Calculated properties

[DFT-PBEsol] tetragonal RuCoIr (I4mm): mean atomic volume = 12.6 Å3/atom
[DFT-r2SCAN] tetragonal PdPb2 (I4/mcm), +1% biaxial strain in the (001) plane: a-axis lattice constant = 7.014 Å, unit-cell edge length c = 5.842 Å, density = 12.04 g/cm³, mean nearest-neighbor separation = 2.977 Å, shortest center-to-vertex distance in the Pd coordination polyhedron = 2.921 Å, d_max from Pd to its first coordination shell = 3.005 Å; vs lab value: unstrained PdPb2 (Fe2B type, I4/mcm): a = 6.835, c = 5.821 Å
[DFT (LDA)] monoclinic WReS4 (P21/m), at 1 GPa: mean atomic volume = 16.7 Å3/atom
[Stillinger-Weber (force field)] tetragonal Hg6ZnS7 (I-4m2): Hill shear modulus = 22.10 GPa, Young's modulus E in the Hill approximation = 60.06 GPa, c11 = 109.8 GPa, c12 = 47.21 GPa, c13 = 57.83 GPa, c33 = 94.26 GPa
[DFT-PBEsol] hexagonal tantalum monoarsenide (P63/mmc): density of states within about 0.2 eV of the Fermi energy = 0.296 states/eV per atom, ⟨vF⟩ = 3.753 10⁵ m/s, Hill shear modulus = 111.3 GPa, Young's modulus E in the Hill approximation = 278.9 GPa, relative energy E_rel (reference: I41md structure) = 79.22 meV atom⁻¹
[HSE06@PBE] cubic lithium metaniobate: calculated VBM–CBM gap = 3.56 eV; vs lab value: LiNbO3 (R3c): band gap = 3.9 eV
[DFT-PBEsol] orthorhombic Ni4HfZrSi4 (Cmmm), +1% uniaxial strain along [010], other dimensions held: mean nearest-neighbor separation = 2.377 Å, shortest center-to-vertex distance in the Zr coordination polyhedron = 2.875 Å, d_max from Zr to its first coordination shell = 3.060 Å
[DFT-PBE] monoclinic MgCdZn4O6 (Cm), -2.4% uniaxial strain along [010], other dimensions held: hole conductivity effective mass (directional harmonic mean) = 0.501 m₀, E_strained − E_unstrained = 4.299 meV atom⁻¹, longitudinal stress in uniaxial tension (+) or compression (−) = -4.236 GPa
[DFT (LDA)] monoclinic Cd3HgZnSe5 (Cc) (remark: doubtful: it includes the strain energy of another functional's geometry): formation energy = -0.46 eV atom⁻¹
[SevenNet-l3i5 (machine-learned potential)] orthorhombic Ni3Pd (Pmmn): lowest zone-centre optic mode frequency (negative when imaginary) = 91.61 cm^-1
[DFT-PBEsol] orthorhombic W2Co3Ni3 (Pmmm): formation energy = -0.03 eV atom⁻¹
[DFT-PBEsol] ZrNb3Si2Ge2 (Pmm2), +0.8% biaxial strain in the (001) plane: density of states within about 0.2 eV of the Fermi energy = 0.550 states/eV per atom, average in-plane stress (tensile positive) = 2.730 GPa
[DFT-PBEsol] B2 ZrRu (Pm-3m), at 5 GPa: mean atomic volume = 16.5 Å3/atom; vs lab value: ZrRu (Pm-3m) at ambient pressure: volume = 17.16 Å³/atom (diffraction)
[DFT-PBE] rhombohedral Ga2NP (R3m), at 12 GPa: a-axis lattice constant = 3.436 Å, unit-cell edge length c = 17.21 Å, density = 5.221 g/cm³, mean nearest-neighbor separation = 2.033 Å, shortest center-to-vertex distance in the P coordination polyhedron = 2.216 Å, d_max from P to its first coordination shell = 2.292 Å
[DFT-PBEsol] diantimony tritelluride, 2D sheet, +1.5% biaxial strain in its plane: mean nearest-neighbor separation = 3.019 Å, z_max − z_min of the atomic positions = 7.224 Å, shortest center-to-vertex distance in the Sb coordination polyhedron = 2.988 Å, d_max from Sb to its first coordination shell = 3.144 Å
[rev-vdW-DF2] 1T-platinum ditelluride, +3% uniaxial strain along [0001], other dimensions held: lowest zone-centre optic mode frequency (negative when imaginary) = 102.1 cm^-1
[DFT-PBE] orthorhombic yttrium orthoniobate (Cmmm), at 12 GPa: hole conductivity effective mass (directional harmonic mean) = 2.163 m₀
[DFT-HSE06] NaCl-type barium monosulfide, +2% uniaxial strain along [001], other dimensions held: calculated Eg (direct) = 3.336 eV; vs lab value: unstrained BaS (NaCl structure, Fm-3m): smallest direct gap = 3.94 eV (2 K, at X)
[MACE-MPA-0 (machine-learned potential)] rhombohedral LiLuO2 (R-3m): mean atomic volume = 11.6 Å3/atom
[DFT-r2SCAN] monoclinic In8P7As (Cm), -2% biaxial strain in the (010) plane: me* = 0.07 m₀
[PET-OMat-S (machine-learned potential)] Ru5Rh (P-3m1), +2.4% biaxial strain in the (0001) plane, other dimensions held: E_strained − E_unstrained = 31.26 meV atom⁻¹, average in-plane stress (tensile positive) = 14.04 GPa
[PBE+D3(BJ)] MoWS4 (P-6m2): lowest zone-centre optic mode frequency (negative when imaginary) = 32.71 cm^-1
[MS2] hafnium(IV) sulfide, 2D sheet: me* = 0.44 m₀
[DFT-PBEsol] tetragonal Sr2ZnN2 (I4/mmm), -1% biaxial strain in the (100) plane: mean atomic volume = 18.4 Å3/atom; vs lab value: unstrained Sr2ZnN2 (I4/mmm): volume = 19.24 Å³/atom (diffraction)
[rSCAN] Hf2ZrSnO8 (Cmmm), at 6 GPa: calculated VBM–CBM gap = 3.39 eV
[DFT-PBE] monoclinic Pb2Sn4S3Se3 (Pm), -1.5% uniaxial strain along [001], other dimensions held: mean nearest-neighbor separation = 2.904 Å, shortest center-to-vertex distance in the S coordination polyhedron = 2.842 Å, d_max from S to its first coordination shell = 3.129 Å
[revTPSS] trigonal Sn3C2Ge (P3m1), -3.6% biaxial strain in the (0001) plane: density of states within about 0.4 eV of the Fermi energy = 0.341 states/eV per atom
[DFT-PBEsol] rhombohedral In2CO (R-3m): a-axis lattice constant = 3.382 Å, unit-cell edge length c = 16.27 Å, density = 7.964 g/cm³, mean nearest-neighbor separation = 2.349 Å
[DFT-PBE] GeZr2TiO8 (C222), on the lattice of HfZr2TiO8: calculated VBM–CBM gap = 2.71 eV
[WC] rhombohedral HgPSe2 (R-3m): mean atomic volume = 21.6 Å3/atom
[LAK] HfZrSnS6 (P3m1): hole conductivity effective mass (directional harmonic mean) = 0.892 m₀
[PET-OMat-S (machine-learned potential)] rhombohedral magnesium germanium nitride (R3m), +0.75% biaxial strain in the (0001) plane: E_strained − E_unstrained = 1.236 meV atom⁻¹, average in-plane stress (tensile positive) = 2.178 GPa